Calculated properties

formula	space group	system	theory	remark	result	measured
rutile germanium dioxide	P4$_2$/mnm	neutral O vacancy (V$_\text{O}$), 24-atom host supercell	HSE06@PBE	-	computed widest band gap in the vicinity of the Fermi level 2.115 eV; computed ε(lowest unoccupied) − ε(highest occupied) 2.115 eV	undoped GeO2 (rutile, P42/mnm): band gap 4.68 eV (10 K, optical absorption)
rhombohedral Bi$_2$Te$_2$Se	R$\bar{3}$m	neutral Se antisite on the Bi site (Se$_\text{Bi}$), 35-atom host supercell	PBE+D3(BJ)	doubtful	computed widest band gap in the vicinity of the Fermi level 0.266 eV	undoped Bi2Te2Se (R-3m): band gap 0.29 eV (maximum of Bi2Te3-Bi2Se3 alloy series, near this composition)
Bi2S3	R-3m	-	r2SCANh	-	computed widest band gap in the vicinity of the Fermi level 1.440 eV; computed ε(lowest unoccupied) − ε(highest occupied) 1.440 eV	Bi2S3 (orthorhombic, Pnma): band gap 1.3 eV
tetragonal Hf$_2$GeSiO$_8$	I$\bar{4}$	-	PBE0	-	computed widest band gap in the vicinity of the Fermi level 6.878 eV; computed ε(lowest unoccupied) − ε(highest occupied) 6.878 eV	-
BiSbSe$_3$	-	isolated sheet	HSE06@PBE	-	computed widest band gap in the vicinity of the Fermi level 1.200 eV; computed ε(lowest unoccupied) − ε(highest occupied) 1.200 eV	-
Zn3SSeTe	P3m1, No. 156	neutral Te interstitial, 36 atoms per supercell	LDA	-	computed widest band gap in the vicinity of the Fermi level 0.265 eV; computed ε(lowest unoccupied) − ε(highest occupied) 0.265 eV	-
ZnCd3Se4	P-43m	-	HSE06@PBE	-	computed widest band gap in the vicinity of the Fermi level 1.498 eV; computed ε(lowest unoccupied) − ε(highest occupied) 1.498 eV	-
MgZnSnGeO6	R3, No. 146	Mg-site In, site fraction 1/4	r2SCAN+rVV10	-	computed widest band gap in the vicinity of the Fermi level 2.532 eV; computed ε(lowest unoccupied) − ε(highest occupied) 0.000 eV	-
hexagonal lithium peroxide	P6$_3$/mmc	neutral O vacancy (V$_\text{O}$), 32-atom host supercell	PBEsol	-	computed widest band gap in the vicinity of the Fermi level 2.303 eV; computed ε(lowest unoccupied) − ε(highest occupied) 2.303 eV	undoped LiO (P63/mmc): optical gap 3.0 eV (powder, 295 K, UV/Vis diffuse reflectance)
2H-SiC	P63mc	-	HSEsol	-	computed widest band gap in the vicinity of the Fermi level 3.117 eV; computed ε(lowest unoccupied) − ε(highest occupied) 3.117 eV	band gap 3.33 eV (2H, indirect, exciton gap)
tetragonal magnesium oxide	I4/mmm	O-site P (P$_\text{O}$), biaxial ε$_∥$ = +0.8% on (001), doping level 1/27	HSE06	-	computed widest band gap in the vicinity of the Fermi level 3.345 eV; computed ε(lowest unoccupied) − ε(highest occupied) 0.000 eV; total spin magnetic moment of the cell 1 μ_B; maximum local spin moment 0.332 μ_B	undoped MgO (Fm-3m): band gap 7.8 eV (direct)
orthorhombic LiC	Immm	C-site Al (Al$_\text{C}$), biaxial ε$_∥$ = -1.5% on (100), doping level 1/16	PBE	-	computed widest band gap in the vicinity of the Fermi level 1.049 eV; computed ε(lowest unoccupied) − ε(highest occupied) 0.000 eV	-
InGaZnO4	R3m	Mg substituting for Zn, 1 in 7	LDA	-	computed widest band gap in the vicinity of the Fermi level 1.077 eV; computed ε(lowest unoccupied) − ε(highest occupied) 1.077 eV	undoped InGaZnO4 (R-3m): band gap 3.5 eV (single crystal)
B1 rubidium fluoride	-	-	HSE06@PBE	-	computed widest band gap in the vicinity of the Fermi level 7.766 eV; computed ε(lowest unoccupied) − ε(highest occupied) 7.766 eV	band gap 10.3 eV (rock salt, mostly low-temperature values)
trigonal ordered Ga$_{0.5}$Al$_{0.5}$N	P3m1	neutral Ga self-interstitial (Ga$_\text{i}$), 36-atom host supercell	PBE	-	computed widest band gap in the vicinity of the Fermi level 1.189 eV; computed ε(lowest unoccupied) − ε(highest occupied) 0.237 eV	-
trigonal ordered WS$_{0.5}$Se$_{1.5}$	P3m1	neutral Se antisite on the W site (Se$_\text{W}$) (next to 6 Se), 24-atom host supercell	PBE	-	computed widest band gap in the vicinity of the Fermi level 0.317 eV; computed ε(lowest unoccupied) − ε(highest occupied) 0.000 eV	-
perovskite potassium magnesium hydride	-	K-site Ba (Ba$_\text{K}$), sublattice concentration 1/8	r²SCAN	-	computed widest band gap in the vicinity of the Fermi level 3.026 eV; computed ε(lowest unoccupied) − ε(highest occupied) 0.000 eV	-
Al2PAs	P3m1	neutral P vacancy, 36-atom cell	LDA	-	computed widest band gap in the vicinity of the Fermi level 0.575 eV; computed ε(lowest unoccupied) − ε(highest occupied) 0.000 eV	-
rhombohedral LaYAl$_2$O$_6$	R32	-	PW91	-	computed widest band gap in the vicinity of the Fermi level 4.543 eV; computed ε(lowest unoccupied) − ε(highest occupied) 4.543 eV	-
zinc-blende SiGe	F-43m	P substituting for Ge, 1 in 16	PW91	-	computed widest band gap in the vicinity of the Fermi level 0.573 eV; computed ε(lowest unoccupied) − ε(highest occupied) 0.000 eV	Si0.5Ge0.5 (alloy, amorphous): optical gap 1.43 eV (film, hydrogenated a-Si,Ge:H, about 50 at.% Ge, magnetron sputtered, Tauc plot)
orthorhombic lithium selenide	Immm	neutral Se vacancy (V$_\text{Se}$), biaxial ε$_∥$ = +0.5% on (110), 24 atoms/cell	HSE06@PBE	doubtful	computed widest band gap in the vicinity of the Fermi level 1.508 eV	-
wurtzite AlN	P63mc	C substituting for N, under +0.75% of biaxial strain in the (0001) plane, 1 in 18	rSCAN	-	computed widest band gap in the vicinity of the Fermi level 3.519 eV; computed ε(lowest unoccupied) − ε(highest occupied) 0.772 eV	undoped AlN (hexagonal, P63mc): band gap 6.0 eV
tetragonal ordered Hf$_{0.25}$Zr$_{0.75}$O$_2$	I$\bar{4}$2m	neutral Hf antisite on the Zr site (Hf$_\text{Zr}$) (site 2 of 2), 24-atom host supercell	MS2	-	computed widest band gap in the vicinity of the Fermi level 4.516 eV; computed ε(lowest unoccupied) − ε(highest occupied) 4.516 eV	-
orthorhombic ordered W$_{0.75}$Mo$_{0.25}$Se$_2$	Pmm2	neutral Se vacancy (V$_\text{Se}$) (site 1 of 4), 24-atom host supercell	HSE06	-	computed widest band gap in the vicinity of the Fermi level 1.071 eV; computed ε(lowest unoccupied) − ε(highest occupied) 1.071 eV	-
cubic Ga$_4$AsN$_3$	P$\bar{4}$3m	Ga-site Pb (Pb$_\text{Ga}$), sublattice concentration 1/16	PBE+D3	doubtful	computed widest band gap in the vicinity of the Fermi level 0.732 eV	-
orthorhombic magnesium silicon nitride	-	Si-site Sb (Sb$_\text{Si}$), sublattice concentration 1/8	PBEsol	-	computed widest band gap in the vicinity of the Fermi level 2.470 eV; computed ε(lowest unoccupied) − ε(highest occupied) 0.000 eV	undoped MgSiN2 (wurtzite-type superstructure, orthorhombic, Pna21): band gap 5.6 eV (powder, X-ray absorption and emission spectroscopy)
monoclinic ordered Ge$_{0.5}$Si$_{0.5}$O$_2$	Cc	-	PBE	-	computed widest band gap in the vicinity of the Fermi level 4.186 eV; computed ε(lowest unoccupied) − ε(highest occupied) 4.186 eV	-
monoclinic ordered Ge$_{0.2}$Si$_{0.8}$	C2	-	PBE0@PBE	-	computed widest band gap in the vicinity of the Fermi level 1.715 eV; computed ε(lowest unoccupied) − ε(highest occupied) 1.715 eV	Ge0.2Si0.8 (alloy, amorphous): optical gap 1.62 eV (film, hydrogenated (a-Si1-xGex:H), glow discharge)
rhombohedral Hf$_3$Si$_3$N$_8$	R3	-	HSE06@PBE	-	computed widest band gap in the vicinity of the Fermi level 4.099 eV; computed ε(lowest unoccupied) − ε(highest occupied) 4.099 eV	-
HfZrO4	P-4m2	neutral O vacancy (next to 2 Zr), 24-atom cell	HSE03	-	computed widest band gap in the vicinity of the Fermi level 3.350 eV; computed ε(lowest unoccupied) − ε(highest occupied) 1.830 eV	-
GaAl2P3	P3m1	neutral P-on-Ga antisite, 24-atom cell	PBEsol	-	computed widest band gap in the vicinity of the Fermi level 0.379 eV; computed ε(lowest unoccupied) − ε(highest occupied) 0.000 eV	-
trigonal ordered MoSe$_{0.5}$Te$_{1.5}$	P3m1	-	HSE06	-	computed widest band gap in the vicinity of the Fermi level 1.035 eV; computed ε(lowest unoccupied) − ε(highest occupied) 1.035 eV	-